{"compound": "CaZrH6", "space_group": "#225", "method": "DFT-HSE06", "calculated direct gap Eg,dir [eV]": 3.682, "directionally averaged hole effective mass (harmonic mean) [m_e]": 0.921}
{"compound": "GeZr3C3Sn", "space_group": "Amm2", "method": "DFT-PBEsol", "formation enthalpy [eV atom⁻¹]": 0.3}
{"compound": "Mg3Sc6Hf2Ti", "space_group": "#65", "method": "r2SCAN+D3(BJ)", "formation enthalpy [eV atom⁻¹]": 0.0}
{"compound": "Ca6SnPbNF", "space_group": "F-43m", "method": "SevenNet-0 (machine-learned potential)", "remark": "without LO-TO splitting", "highest-frequency Γ mode without LO–TO splitting [1/cm]": 377}
{"compound": "Ba2Ag2SeTeCl2", "space_group": "#99", "method": "HISS+SOC", "K0 [GPa]": 37}
{"compound": "RhNiCd2", "space_group": "#123", "method": "DFT-PBEsol", "elastic constant C13 [GPa]": 137.0, "elastic constant C33 [GPa]": 177.9, "elastic constant C44 [GPa]": 102.8, "Poisson's ratio νH in the Hill approximation": 0.335, "polycrystalline P-wave velocity [km s⁻¹]": 4.621, "polycrystalline shear wave velocity [km s⁻¹]": 2.303}
{"compound": "Li2CdSnS3Se", "space_group": "#8", "method": "WC", "calculated direct gap Eg,dir [eV]": 1.619}
{"compound": "YGaAl2N4", "space_group": "Pmm2", "method": "DFT-HSE06", "calculated direct gap Eg,dir [eV]": 3.650}
{"compound": "NaAcSbH", "space_group": "P-6m2", "system": "+2% uniaxial strain along [0001]", "method": "DFT-PBEsol", "remark": "without LO-TO splitting", "highest-frequency Γ mode without LO–TO splitting [1/cm]": 818}
{"compound": "BaZnOSe", "space_group": "P3m1", "system": "on the lattice of BaZnOTe", "method": "mTASK", "calculated direct gap Eg,dir [eV]": 3.171}
{"compound": "Na4Au2PSb", "space_group": "Amm2", "method": "DFT-PBEsol", "remark": "without LO-TO splitting", "highest-frequency Γ mode without LO–TO splitting [1/cm]": 319}
{"compound": "Nb2PtAl3", "space_group": "Cmmm", "system": "+1% biaxial strain in the (001) plane", "method": "DFT-r2SCAN", "largest Pt–ligand distance in the first coordination shell [Å]": 2.960, "strain component in the direction normal to (001) [%]": -1.129}
{"compound": "AlZr6Sn", "space_group": "#187", "method": "DFT-r2SCAN", "density of states N(E) averaged over approximately EF ± 0.2 eV [states/eV per atom]": 0.618}
{"compound": "Mo2OF8", "space_group": "#12", "method": "PBEsol+DMFT", "remark": "doubtful: the cells may be in different spin or electronic states, so their differences needn't come from the stated change", "calculated energy band gap [eV]": 0.0}
{"compound": "SnSi13", "space_group": "#160", "method": "DFT-HSE06", "remark": "doubtful: it includes the strain energy of another functional's geometry", "formation enthalpy [eV atom⁻¹]": 0.1}
{"compound": "PdPtGe2S4Se2", "space_group": "#8", "method": "r2SCAN+rVV10", "average distance from Pt to its 4 nearest neighbors [Å]": 2.378, "average distance from Pd to its 4 nearest neighbors [Å]": 2.393}
{"compound": "Sr2AuP", "space_group": "R3m", "method": "WC", "average volume per atom [Å^3/atom]": 30}
{"compound": "ZrVNb2", "space_group": "#44", "method": "DFT-PBEsol", "magnetic moment [μB per atom]": 0.3}
{"compound": "L10 titanium aluminide", "system": "-2% uniaxial strain along [001]", "method": "EAM (force field)", "min. optical phonon freq. at Γ (imag. as negative) [1/cm]": 286.7}
{"compound": "LiScNiSn", "space_group": "#216", "method": "DFT-PBEsol", "remark": "doubtful", "conduction-band effective mass [m_e]": 1.09}
{"compound": "InGa2AlO6", "space_group": "#148", "system": "+1.5% biaxial strain in the (0001) plane", "method": "DFT-r2SCAN", "lattice parameter a [Å]": 5.239, "lattice constant c [Å]": 13.53, "ρ [g/cm^3]": 5.844, "⟨dNN⟩ [Å]": 1.946, "smallest first-neighbour distance of indium [Å]": 2.183, "largest In–ligand distance in the first coordination shell [Å]": 2.183}
{"compound": "BaMgAsH", "space_group": "#156", "method": "DFT-r2SCAN", "ρ [g/cm^3]": 4.391, "⟨dNN⟩ [Å]": 2.277, "lattice parameter a [Å]": 4.501, "lattice constant c [Å]": 5.121, "average of the 3 shortest interatomic distances from the As site [Å]": 2.632}
{"compound": "CdGa2GeO6", "space_group": "#164", "method": "SevenNet-l3i5+D3(BJ) (machine-learned potential)", "formation enthalpy [eV atom⁻¹]": -1.5}
{"compound": "ScIn2AlN4", "space_group": "#65", "method": "SevenNet-0 (machine-learned potential)", "K0 [GPa]": 191}
{"compound": "Ti3Ni2Ga", "space_group": "#123", "method": "vdW-DF-cx", "formation enthalpy [eV atom⁻¹]": -0.4}
{"compound": "KMg2Cd2P3", "space_group": "#166", "method": "HISS", "average volume per atom [Å^3/atom]": 24}
{"compound": "dicobalt silicide", "space_group": "#225", "system": "+2% biaxial strain in the (001) plane, other dimensions held", "method": "r2SCAN+rVV10", "density of states N(E) averaged over approximately EF ± 0.2 eV [states/eV per atom]": 1.276, "⟨vF⟩ [10⁵ m/s]": 2.876, "spin polarization near EF [%]": -66.36, "maximum local spin moment [μ_B]": 0.632, "energy relative to the unstrained structure [meV per atom]": 11.54, "average in-plane stress (tensile positive) [GPa]": 7.472}
{"compound": "ScMoN3", "space_group": "#40", "system": "+1.5% biaxial strain in the (100) plane", "method": "DD-RSH-CAM", "calculated direct gap Eg,dir [eV]": 2.482}
{"compound": "BaMn2Pb2", "space_group": "Fmmm", "method": "DFT-HSE06", "density of states N(E) averaged over approximately EF ± 0.4 eV [states/eV per atom]": 0.362, "spin polarization near EF [%]": -20.36, "maximum local spin moment [μ_B]": 4.571}
{"compound": "alpha-ZnP2", "space_group": "P43212", "system": "+1% biaxial strain in the (001) plane", "method": "DFT-r2SCAN", "average volume per atom [Å^3/atom]": 20, "measured": "unstrained ZnP2 (P43212): volume = 19.82 Å³/atom (diffraction)"}
{"compound": "Au3VTe4", "space_group": "#215", "method": "DFT (LDA)", "formation enthalpy [eV atom⁻¹]": -0.1}
{"compound": "BaGa4", "space_group": "#139", "method": "r2SCAN+D3(BJ)", "density of states N(E) averaged over approximately EF ± 0.2 eV [states/eV per atom]": 0.235}